Computed values

K2MgSiS4 (space group I-42m) was studied in PBEsol, where its mean atomic volume equals 22.8 Å3/atom.

Rb4RhO4 (space group C2/m) was studied in HSE06, where its theoretical electronic band gap equals 2.51 eV.

IrRu (space group Pm-3m) was studied in PBEsol (remark: without LO-TO splitting), where its ω_max(Γ) equals 170 cm⁻¹.

Zr2Pt2GaSb (space group I-42d) (+2.4% uniaxial strain along [110], other dimensions held) was studied in r2SCAN (remark: without LO-TO splitting), where its ω_max(Γ) equals 226 cm⁻¹.

Within r2SCAN, rubidium hydrosulfide (RbHS) (space group Cmcm) ((001) plane strained biaxially by +2%) is found to have a lowest Γ-point phonon frequency excluding acoustic modes (imaginary reported as negative) of 46.77 cm⁻¹, an average high-frequency dielectric constant of 2.655 and a zero-frequency electronic refractive index (directional average) of 1.629.

Y2AlN3 (yttrium aluminum nitride) (space group Immm) was studied in HSE06, where its theoretical electronic band gap equals 1.62 eV.

BaMgGe (barium magnesium germanide) (space group F-43m) was studied in PET-OMAD-S (machine-learned potential), where its mean atomic volume equals 31.7 Å3/atom. In experiments on BaMgGe (P4/nmm), the volume is 28.42 Å³/atom (diffraction).

copper gallium diselenide (CuGaSe2) (space group P3m1) was studied in MS2, where its D(E) averaged from about 0.2 eV below to about 0.2 eV above E_F equals 0.143 states/eV per atom.

Within r2SCAN+rVV10, Ag2Sb2O7 (space group C2/m) is found to have a theoretical electronic band gap of 0.00 eV.

Al4NP2As (space group R3m) was studied in r2SCAN0, where its theoretical electronic band gap equals 1.46 eV.

Within LDA, Rh3Ag2Sb (rhodium silver antimonide) (space group P-3m1) ((0001) plane strained biaxially by -1.2%) is found to have a D(E) averaged from about 0.2 eV below to about 0.2 eV above E_F of 0.886 states/eV per atom.

Within r2SCAN, Ag2SnSeSTe (space group Cc) is found to have a theoretical electronic band gap of 0.41 eV.

Within HSE06, MgZn3O4 (space group P-4m2) is found to have a theoretical electronic band gap of 2.92 eV. In experiments on MgZn3O4 (alloy, P63mc), the band gap is 3.83 eV (film, optical absorption).

Within vdW-DF3-opt2, intermetallic Cu3Al (space group P6_3/mmc) (remark: doubtful: it includes the strain energy of another functional's geometry) is found to have an E − E(Fm-3m) of -21.94 meV per atom.

Within LDA, intermetallic Mo3W (space group Pm-3n) is found to have a mean atomic volume of 15.5 Å3/atom.

Mg4InGaAs2N8 (space group Pm) was studied in HSE06, where its theoretical electronic band gap equals 3.25 eV.

CaMg2Se3 (calcium magnesium selenide) (space group Immm) was studied in PET-MAD-S 1.6 (machine-learned potential), where its formation energy equals -1.73 eV per atom.

Within r2SCANh, CsRbPb2STe2 (space group Cm) (+5.4% shear, axes [001] and [010]) is found to have a theoretical minimum direct energy gap of 1.881 eV.

SnGe3 (tin germanide) (space group R-3m) was studied in PBEsol, where its lowest Γ-point phonon frequency excluding acoustic modes (imaginary reported as negative) equals 36.64 cm⁻¹.

Hg4SeTe3 (space group Amm2) was studied in Stillinger-Weber (force field), where its Hill shear modulus equals 15.22 GPa, its polycrystalline Young's modulus (Hill) equals 40.96 GPa, its ν_H equals 0.346, its speed of sound (longitudinal, polycrystalline) equals 2.819 km s⁻¹, its polycrystalline transverse sound velocity equals 1.368 km s⁻¹ and its Debye characteristic temperature from elastic data equals 143.7 K.

Within PET-OMat-S (machine-learned potential), In4N2PBi (space group P3m1) is found to have a mean atomic volume of 22.9 Å3/atom.

Within PET-OMat-S (machine-learned potential), In4GaP4As (space group I-4m2) is found to have a c44 of 42.49 GPa, a ν_H of 0.266, a calculated Vickers hardness (empirical relation) of 4.896 GPa, a speed of sound (longitudinal, polycrystalline) of 4.665 km s⁻¹, a polycrystalline transverse sound velocity of 2.634 km s⁻¹ and a Debye characteristic temperature from elastic data of 295.0 K.

Zr2NTe (space group P63/mmc) was studied in r2SCAN, where its mean atomic volume equals 17.7 Å3/atom.

Within AM05, Sr3CaS4 (strontium calcium sulfide) (space group Pm-3m) is found to have a theoretical electronic band gap of 2.36 eV.

Sb2S2Te (space group R-3m) ((0001) plane strained biaxially by +0.75%) was studied in rev-vdW-DF2, where its energy relative to the unstrained structure equals 0.691 meV per atom and its half-trace of the in-plane stress tensor (compression negative) equals 0.630 GPa.

BeHgZnS3 (beryllium mercury zinc sulfide) (space group Imm2) was studied in LDA, where its formation energy equals -0.72 eV per atom.

In4GaNSb4 (space group R3m) was studied in HSE06, where its formation energy equals 0.08 eV per atom.

Within PBEsol+SOC, Ta2AlC MAX phase (space group P63/mmc) (+1.2% biaxial strain in the (10-10) plane) is found to have a D(E) averaged from about 0.2 eV below to about 0.2 eV above E_F of 0.372 states/eV per atom.

Within DD-r2SCANH, RbCaSbI6 (space group P312) (+1.5% biaxial strain in the (0001) plane) is found to have a theoretical electronic band gap of 4.11 eV.

InGaAlAs3 (indium gallium aluminum arsenide) (space group C222_1) was studied in r2SCAN, where its CBM effective mass equals 0.07 m₀.

Within LDA, Cs2PbSe2O8 (space group R-3m) is found to have a mean atomic volume of 16.8 Å3/atom.

intermetallic Pd2Ag3 (space group R-3m) was studied in EAM (force field), where its Hill shear modulus equals 38.03 GPa, its polycrystalline Young's modulus (Hill) equals 103.8 GPa, its c11 equals 197.1 GPa, its c12 equals 105.5 GPa, its c13 equals 88.02 GPa and its c33 equals 194.7 GPa.